{"compound": "BiSbSeTe₂", "space_group": "R3m", "system": "external pressure of 6 GPa", "method": "PBE+D3(BJ)", "lattice parameter along the a axis [Å]": 4.108, "lattice parameter c [Å]": 28.33, "crystallographic density D_x [g/cm3]": 8.001, "nearest-neighbor distance averaged over all atoms [Å]": 2.951, "shortest Sb–neighbor distance in the first coordination shell [Å]": 2.920, "longest Sb bond length in the first coordination shell [Å]": 2.934}
{"compound": "ordered GeS₀.₇₅Se₁.₂₅", "space_group": "C2", "system": "(001) plane strained biaxially by -2%", "method": "DFT (PBE)", "lattice parameter along the a axis [Å]": 11.03, "b lattice parameter [Å]": 5.822, "lattice parameter c [Å]": 11.15, "crystallographic density D_x [g/cm3]": 3.990, "nearest-neighbor distance averaged over all atoms [Å]": 2.312, "shortest Ge–neighbor distance in the first coordination shell [Å]": 2.256}
{"compound": "HfTe₂", "space_group": "P-3m1", "system": "uniaxial [1-100] strain of -3%", "method": "PBE+D3(BJ)", "lattice parameter along the a axis [Å]": 3.803, "lattice parameter c [Å]": 6.591, "crystallographic density D_x [g/cm3]": 8.570, "nearest-neighbor distance averaged over all atoms [Å]": 2.850, "shortest Hf–neighbor distance in the first coordination shell [Å]": 2.850, "longest Hf bond length in the first coordination shell [Å]": 2.869, "measured": "unstrained HfTe2 (1T, P-3m1): a = 3.95, c = 6.69 Å"}
{"compound": "Rb₇VPAs₃", "space_group": "Pmn2₁", "method": "DFT (PBE)", "lattice parameter along the a axis [Å]": 10.55, "b lattice parameter [Å]": 9.615, "lattice parameter c [Å]": 8.643}
{"compound": "wurtzite InN", "space_group": "P63mc", "system": "-0.75% biaxial strain in the (0001) plane", "method": "DFT (PBEsol)", "lattice parameter along the a axis [Å]": 3.512, "lattice parameter c [Å]": 5.750, "crystallographic density D_x [g/cm3]": 6.965, "nearest-neighbor distance averaged over all atoms [Å]": 2.150, "shortest In–neighbor distance in the first coordination shell [Å]": 2.150, "longest In bond length in the first coordination shell [Å]": 2.162, "measured": "InN (hexagonal, P63mc): a = 3.548 Å (unstrained); unstrained InN (P63mc): density = 6.81 g/cm³ (298 K)"}
{"compound": "MnP-type NiSi", "space_group": "Pnma", "system": "(001) plane strained biaxially by -0.5%", "method": "DFT (r2SCAN)", "lattice parameter along the a axis [Å]": 5.117, "b lattice parameter [Å]": 3.293, "lattice parameter c [Å]": 5.617, "crystallographic density D_x [g/cm3]": 6.090, "nearest-neighbor distance averaged over all atoms [Å]": 2.261, "shortest Ni–neighbor distance in the first coordination shell [Å]": 2.261, "measured": "NiSi (Pnma): a = 5.182, b = 3.334, c = 5.619 Å (powder X-ray diffraction, on the paper's own axes); unstrained NiSi (B31 (MnP type), Pnma): density = 5.86 g/cm³"}
{"compound": "In3P2As", "space_group": "P3m1", "method": "DFT (LDA)", "lattice parameter along the a axis [Å]": 4.166, "lattice parameter c [Å]": 10.21, "crystallographic density D_x [g/cm3]": 5.210, "nearest-neighbor distance averaged over all atoms [Å]": 2.536, "shortest As–neighbor distance in the first coordination shell [Å]": 2.577, "longest As bond length in the first coordination shell [Å]": 2.602}
{"compound": "In₃GaTe₂Se₂", "space_group": "F222", "system": "uniaxial [001] strain of -2%", "method": "DFT (r2SCAN)", "lattice parameter along the a axis [Å]": 7.048, "b lattice parameter [Å]": 11.65, "lattice parameter c [Å]": 11.55, "crystallographic density D_x [g/cm3]": 5.795, "nearest-neighbor distance averaged over all atoms [Å]": 2.891, "shortest In–neighbor distance in the first coordination shell [Å]": 2.632}